Simulation summary

When Li3Sb (Fm-3m) is measured, the smallest direct gap is 3.1 eV (film, optical). HSE06@PBE gives β-Li3Sb a calculated min. direct gap of 3.042 eV.
HSE06 gives tetragonal GaBAs2 [P-4m2] a calculated min. direct gap of 1.364 eV.
HSE06 predicts that antifluorite K2Se (at 4 GPa) has a calculated min. direct gap of 3.708 eV.
PBEsol0 gives trigonal scandium indium yttrium nitride ScInYN3 [P3m1] a calculated min. direct gap of 3.854 eV.
GLLB-SC predicts that NaHF2 [R-3m] (at 6 GPa) has a calculated min. direct gap of 13.70 eV.
When AlAs (F-43m) is measured, the smallest direct gap is 3.02 eV (zincblende, 300 K). r²SCAN+D3(BJ) gives zinc-blende AlAs [F-43m] a calculated min. direct gap of 2.753 eV.
Experimentally, BN (hexagonal (h-BN), P63/mmc) has a smallest direct gap of 6.45 eV (film, doped, 300 K, photocurrent excitation spectroscopy). PW91 predicts that c-BN (at 12 GPa) has a calculated min. direct gap of 8.956 eV.
Experimentally, ZnS (β, F-43m) at ambient pressure has a band gap of 3.66 eV. PBEsol gives zinc-blende ZnS (at 5 GPa) a calculated min. direct gap of 2.334 eV.
When CdS (cubic, F-43m) at ambient pressure is measured, the band gap is 2.48 eV. PBEsol predicts that zinc-blende CdS [F-43m] (at 8 GPa) has a calculated min. direct gap of 1.211 eV.
Experiment gives GaAs (F-43m) a band gap of 1.43 eV (sphalerite, at Γ). PBE gives zinc-blende GaAs [F-43m] a calculated min. direct gap of 0.377 eV.
Experiment gives Al2GaN3 (alloy, P63mc) a band gap of 4.87 eV (film, optical transmittance and reflectance). PBEsol gives tetragonal aluminum gallium nitride Al2GaN3 [I4/mmm] a calculated min. direct gap of 3.481 eV.
PBE0 gives hexagonal LiIS3 [P63] a calculated min. direct gap of 3.258 eV.
Measurements on unstrained LiBaF3 (Pm-3m) find a band gap of 9.8 eV. GW (G0W0 from PBE) predicts that LiBaF3 [Pm-3m] (+1% uniaxial strain along [001]) has a calculated min. direct gap of 9.803 eV.
In the lab, Sr3NSb (Pm-3m) shows a band gap of 1.15 eV (powder, diffuse reflectance). GW (G0W0 from PBE) gives inverse perovskite Sr3NSb a calculated min. direct gap of 0.511 eV.
PBE gives rhombohedral GeTe (-3% biaxial strain parallel to (0001), zero out-of-plane strain) a calculated min. direct gap of 0.527 eV.
Experimentally, SrS (Fm-3m) has a smallest direct gap of 4.83 eV (NaCl type, single crystal, 2 K, direct gap at X point). PBE predicts that rock-salt SrS has a calculated min. direct gap of 3.015 eV.